Simulation summary

When SrCu2O3 (Cmmm, No. 65) is calculated with spin-polarised G0W0 from HSE06, the energy of the lowest unoccupied d state relative to the CBM (G0W0 on HSE06) is 0.00 eV. We ran r²SCAN on AlSbO4·H2O (P-1, No. 2) and found that its cell volume per atom is 10.4 A^3/atom. When Y3Fe2Si3 (Cmcm, No. 63) is calculated with r²SCAN, the E_f is -0.64 eV per atom. We ran HSE on thorite (ThSiO4) and found that its calculated Eg (direct) is 7.09 eV, its calculated density is 6.69 g/cm³ and its formation energy ΔEcp relative to the most competing phases is -16 meV per atom. Experimentally, it has a density of 6.7 g/cm³ (thorite). We ran r²SCAN+rVV10 on the (11-24) facet of nickeline (NiAs) (P6_3/mmc, No. 194) (without spin polarization) and found that its workfunction is 5.02 eV. We ran r²SCAN on HfCoSn (P-62c, No. 190) (without spin polarization) and found that its cell volume per atom is 17.1 A^3/atom. We ran r²SCAN+DMFT at 600 K with a fixed double counting on Mn23C6 (Fm-3m, No. 225) and found that its magnetic-ion contribution to the states at the poorer edge of the DMFT gap (0 if there is no gap or a wide band sets it) is 0.00 % and its DMFT average long-lived local moment per Mn atom is 0.90 μB. When γ-Sr2GeSe4 is calculated with r²SCAN, the total magnetic moment per atom is 0.00 Bohr magnetons per atom. When Pd4AuBi (P4/mmm) is calculated with r²SCAN, the E_f is -0.22 eV per atom. When HfMnAl (Amm2, No. 38) is calculated with r²SCAN, the cell volume per atom is 16.6 A^3/atom. We ran r²SCAN on CaRhH3 (Pm-3m) and found that its bulk modulus K is 114 GPa. When CoC6H2O4N2·4H2O (P-1, No. 2) is calculated with the RPA on the spins' coupling (on r²SCAN+U's orbitals) (remark: too small to rank the orders), the FM stabilisation energy in the random-phase approximation (RPA) is 0.0 meV per magnetic atom. When omega-phase Zr (without spin polarization) is calculated with r²SCAN, the bulk modulus K is 97 GPa. Experimentally, Zr (P6/mmm) has a bulk modulus of 104 GPa (ultrasonic interferometry at 6.9-10.9 GPa). When ordered SnSe0.5S0.5 (Pmc2_1, No. 26) is calculated with HSE, the calculated Eg is 0.89 eV. We ran HSE on La6UO12 (R-3, No. 148) and found that its E_f is -3.60 eV per atom. We ran HSE on BiInS2 (R-3m, No. 166) and found that its calculated Eg (direct) is 0.24 eV, its calculated electronic band gap Eg with SOC included is 0.14 eV, its calculated density is 6.08 g/cm³ and its formation energy ΔEcp relative to the most competing phases is 168 meV per atom. When Tl7Bi (I4/mmm, No. 139) is calculated with derived from the RPA on formation and cohesion (on r²SCAN's orbitals), the compound formation energy per thallium atom in the random phase approximation is 0.00 eV. When the (105) facet of Cu2Au5 (I4/mmm, No. 139) is calculated with r²SCAN, the γ_surf is 1.08 J/m². We ran r²SCAN on FeTa2S6 (P-31m, No. 162) and found that its shear modulus G is 49 GPa and its modulus of elasticity is 120 GPa. When Ru5ZnSi4 (P4/mmm, No. 123) is calculated with r²SCAN, the total magnetic moment per atom is 0.00 Bohr magnetons per atom. We ran r²SCAN on ScPtGa (Pnma, No. 62) and found that its calculated density is 9.93 g/cm³, its formation energy ΔEcp relative to the most competing phases is -67 meV per atom, its atomisation energy per atom is 5.33 eV per atom and its DOS(EF) is 0.43 per eV per atom. We ran HSE on BaGaSi5O2N7 (P1, No. 1) and found that its calculated Eg is 5.10 eV. We ran r²SCAN on Co2Ni5 (C2/c, No. 15) and found that its cell volume per atom is 10.6 A^3/atom. When Sc5Te4 (I4/m, No. 87) is calculated with the RPA on formation and cohesion (on r²SCAN's orbitals), the RPA atomization energy per atom is 4.23 eV per atom and the E_f (RPA) is -1.06 eV per atom.